{"formula": "Zr3AuC", "sg": "Cmcm", "xc": "AM05", "calculated band gap [eV]": 0.00}
{"formula": "Sc3InSi4O14", "sg": "R-3m", "xc": "DFT-HSE06", "calculated band gap [eV]": 4.83}
{"formula": "(001) Rb2SrSnTe4 surface", "sg": "#121", "case": "11.9 Å film", "xc": "DFT-HSE06", "calculated band gap [eV]": 1.64}
{"formula": "BaScSn", "sg": "P4/nmm", "case": "(100) surface, 12.4 Å film", "xc": "r2SCAN+rVV10", "calculated band gap [eV]": 0.00}
{"formula": "AgCu2Al4", "sg": "R-3m", "case": "(0001) surface, 15.3 Å film", "xc": "DFT-HSE06", "calculated band gap [eV]": 0.00}
{"formula": "(0001) Lu2O3 surface", "sg": "#167", "case": "4.9 Å film", "xc": "DFT-HSE06", "calculated band gap [eV]": 3.08, "experiment": "bulk Lu2O3 (Ia-3): band gap = 5.5 eV (optical edge)"}
{"formula": "Ba", "case": "(0001)-cut slab, about 14 Å thick, with Ca for the outermost Ba", "xc": "LDA+U", "calculated band gap [eV]": 0.00}
{"formula": "Ga3Al2N2SbP2", "sg": "#8", "xc": "DFT (LDA)", "calculated band gap [eV]": 0.00}